| Crystal | Symmetry | Case | Method | Result | measured |
|---|---|---|---|---|---|
| HfTaSeTe3 | Pm | -1% biaxial strain in the (001) plane | r²SCAN+rVV10 | largest Se–ligand distance in the first coordination shell 2.635 Å; strain perpendicular to the (001) plane 0.597 % | - |
| C7H5F2NO | P21 | at 6 GPa | rVV10 | lowest zone-centre optic mode frequency (negative when imaginary) 82.84 cm⁻¹ | - |
| SiO2 | P1 | - | DFT-HSE06 | cell volume per atom 17.1 A^3/atom | volume 14.74 Å³/atom (diffraction) |
| ScGaGe | Cmcm | - | DFT-PBEsol | cell volume per atom 17.7 A^3/atom | - |
| Li2CdGeS4 | I-42m | - | DFT-PBEsol | lowest zone-centre optic mode frequency (negative when imaginary) 77.20 cm⁻¹ | - |
| LuAlB2O6 | R-3 | - | DFT (LDA) | effective mass of electrons 1.37 m_e | - |
| Fr3RbBrCl3 | Amm2 | on the lattice of Fr3KBrCl3 | mBEEF | threshold energy for strong absorption (10 per micrometer) 6.052 eV; reflectance R at λ = 589 nm 5.449 %; real part of the complex refractive index at 589 nm 1.609; extinction coefficient at 589 nm 0.000; real part of the complex refractive index at 193 nm 1.927; extinction coefficient at 193 nm 0.232 | - |
| SrMn2N3 | Cmcm | -2.25% biaxial strain in the (010) plane | MACE-MPA-0 (machine-learned potential) | cell volume per atom 13.3 A^3/atom | - |
| Pt9AlSn2 | P4/mmm | - | DFT-r2SCAN | unit-cell edge length a 3.983 Å; unit cell dimension c 11.96 Å; mass per unit volume 17.67 g/cm³; mean nearest-neighbor separation 2.777 Å | - |
| Au7Pt | I4/mmm | - | BEEF-vdW | cell volume per atom 18.2 A^3/atom | - |
| WHfS4 | Cmm2 | - | DFT (LDA) | mean density of states in a window of roughly ±0.2 eV centred on EF 0.594 states/eV per atom | - |
| CaPS3 | R-3 | - | r²SCAN+D3(BJ) | heat of formation -1.27 eV/atom | - |
| CdZnTe2 | Pna21 | -3.6% uniaxial strain along [001] | mBJ | direction-averaged hole mass mh (harmonic mean) 0.324 m_e | - |
| TiGa2 | Cmmm | +2.4% uniaxial strain along [010] | DFT-r2SCAN | cell volume per atom 15.6 A^3/atom | - |
| CsRbLi2Te2 | P4mm | - | DFT (LDA) | lowest zone-centre optic mode frequency (negative when imaginary) 54.12 cm⁻¹ | - |
| In4Al3P4Bi3 | R3m | - | MACE-MPA-0 (machine-learned potential) | heat of formation -0.12 eV/atom | - |